Simulation summary

With r2SCAN+rVV10, we obtain for C14H11CdClN4S (P-1) a dE_g/dP of 92.2 meV/GPa, a theoretical V(dE_g/dV) of -1.18 eV, a theoretical rate of change of the minimum vertical gap with the natural logarithm of volume of -0.84 eV and a bulk modulus of 12.7 GPa.
With DFT (r2SCAN), we obtain for Cs3Al2F9 (P63/mmc) a dE_g/dP of 179 meV/GPa, a theoretical V(dE_g/dV) of -4.59 eV, a theoretical rate of change of the minimum vertical gap with the natural logarithm of volume of -5.45 eV and a bulk modulus of 25.6 GPa.
Calculations on (NH4)2TiF6 (P-3m1) with r2SCAN+rVV10 yield a dE_g/dP of 2.1 meV/GPa, a theoretical V(dE_g/dV) of -0.06 eV, a theoretical rate of change of the minimum vertical gap with the natural logarithm of volume of -0.12 eV and a bulk modulus of 29.8 GPa.
With DFT (r2SCAN), we obtain for Ba2HfZrN4 (P4mm) a dE_g/dP of -14.9 meV/GPa, a theoretical V(dE_g/dV) of 1.60 eV, a theoretical rate of change of the minimum vertical gap with the natural logarithm of volume of 1.58 eV and a bulk modulus of 107 GPa.
With r2SCAN+rVV10, we obtain for In2S3 (Cmc21) a dE_g/dP of -13.2 meV/GPa, a theoretical V(dE_g/dV) of 0.46 eV, a theoretical rate of change of the minimum vertical gap with the natural logarithm of volume of -0.17 eV and a bulk modulus of 34.7 GPa. Experiment gives In2S3 (I41/amd) a bulk modulus of 63 GPa (powder, high-pressure X-ray diffraction). Experiment gives In2S3 (spinel, Fd-3m) a pressure slope of the gap of 76 meV/GPa (298 K, indirect gap, optical absorption).
Calculations on CeB4O6(OH)2Cl (Cc) with r2SCAN+U yield a dE_g/dP of -1.2 meV/GPa, a theoretical V(dE_g/dV) of 0.10 eV, a theoretical rate of change of the minimum vertical gap with the natural logarithm of volume of 0.11 eV, a volume scaling exponent of the magnetic moment of 0.02 and a bulk modulus of 79.5 GPa.
Calculations on BaIn2Te4 (I422) with r2SCAN+rVV10 yield a dE_g/dP of -70.0 meV/GPa, a theoretical V(dE_g/dV) of 1.72 eV, a theoretical rate of change of the minimum vertical gap with the natural logarithm of volume of 0.26 eV and a bulk modulus of 24.6 GPa.
Calculations on Y3Ag3TeS8 (R-3m) with DFT (r2SCAN) yield a dE_g/dP of -59.2 meV/GPa, a theoretical V(dE_g/dV) of 3.40 eV, a theoretical rate of change of the minimum vertical gap with the natural logarithm of volume of 2.72 eV and a bulk modulus of 57.3 GPa.